PBEsol gives antiperovskite La$_3$InO in Pm$\bar{3}$m, cubic (+2.25% strain along the [110] axis, no transverse cell relaxation) (remark: without LO-TO splitting) a maximum zone-center phonon frequency (no LO-TO splitting) of 347 cm⁻¹. HISS predicts that B$_4$CO$_4$ in I$\bar{4}$, tetragonal (remark: without LO-TO splitting) has a maximum zone-center phonon frequency (no LO-TO splitting) of 1227 cm⁻¹. PET-MAD-S 1.6 (machine-learned potential) gives lead diselenide (PbSe$_2$) in I4/mcm, tetragonal (under biaxial strain of -0.75% in the (001) plane) (remark: without LO-TO splitting) a maximum zone-center phonon frequency (no LO-TO splitting) of 251 cm⁻¹. PBEsol predicts that trichromium silicide (Cr$_3$Si) in Pm$\bar{3}$n, cubic (under biaxial strain of -3% in the (111) plane) (remark: without LO-TO splitting) has a maximum zone-center phonon frequency (no LO-TO splitting) of 462 cm⁻¹. r2SCAN+D3(BJ) predicts that InGeSbS in P3m1, trigonal (lattice fixed to that of InGeAsS) (remark: without LO-TO splitting) has a maximum zone-center phonon frequency (no LO-TO splitting) of 297 cm⁻¹. r2SCAN+rVV10 gives GST-124 (GeSb$_2$Te$_4$) in R3m, rhombohedral (remark: without LO-TO splitting) a maximum zone-center phonon frequency (no LO-TO splitting) of 186 cm⁻¹. As measured, GeSb2Te4 (alloy, R-3m) has a highest zone-centre phonon of 172.5 cm⁻¹ (film, Raman scattering at 633 nm). PBEsol gives BaLuO$_6$Br in P312, trigonal (remark: without LO-TO splitting) a maximum zone-center phonon frequency (no LO-TO splitting) of 615 cm⁻¹. PBEsol predicts that La$_2$Br$_4$ICl in Amm2, orthorhombic (shear strain of +2.4% between the [010] and [100] directions) (remark: without LO-TO splitting) has a maximum zone-center phonon frequency (no LO-TO splitting) of 216 cm⁻¹. SevenNet-l3i5+D3(BJ) (machine-learned potential) predicts that AgBiOSe in P4/nmm, tetragonal (under biaxial strain of +1.5% in the (110) plane) (remark: without LO-TO splitting) has a maximum zone-center phonon frequency (no LO-TO splitting) of 437 cm⁻¹. r2SCAN predicts that LaPt$_2$Ge$_2$ in I4/mmm, tetragonal (lattice fixed to that of LaFe$_2$Ge$_2$) (remark: without LO-TO splitting) has a maximum zone-center phonon frequency (no LO-TO splitting) of 298 cm⁻¹. r2SCAN predicts that Ga3N2As in P3m1 (-1% biaxial strain in the (10-10) plane) (remark: without LO-TO splitting) has a maximum zone-center phonon frequency (no LO-TO splitting) of 661 cm⁻¹. optPBE-vdW predicts that manganese aluminum (MnAl) in Pm$\bar{3}$m, cubic (under biaxial strain of -1.6% in the (110) plane) (remark: without LO-TO splitting) has a maximum zone-center phonon frequency (no LO-TO splitting) of 359 cm⁻¹. PBEsol gives ordered Al$_{1.5}$In$_{0.5}$S$_3$ in Cm, monoclinic (under biaxial strain of +3% in the (001) plane, other dimensions fixed) (remark: without LO-TO splitting) a maximum zone-center phonon frequency (no LO-TO splitting) of 496 cm⁻¹. PET-OMat-S (machine-learned potential) gives TaRuCoCu in F$\bar{4}$3m, cubic (remark: without LO-TO splitting) a maximum zone-center phonon frequency (no LO-TO splitting) of 199 cm⁻¹. SevenNet-l3i5 (machine-learned potential) predicts that TaZrMn$_4$ in F$\bar{4}$3m, cubic (remark: without LO-TO splitting) has a maximum zone-center phonon frequency (no LO-TO splitting) of 236 cm⁻¹. r2SCAN gives β1-Cu$_3$Al in Fm$\bar{3}$m, cubic (under biaxial strain of +1% in the (111) plane) (remark: without LO-TO splitting) a maximum zone-center phonon frequency (no LO-TO splitting) of 303 cm⁻¹.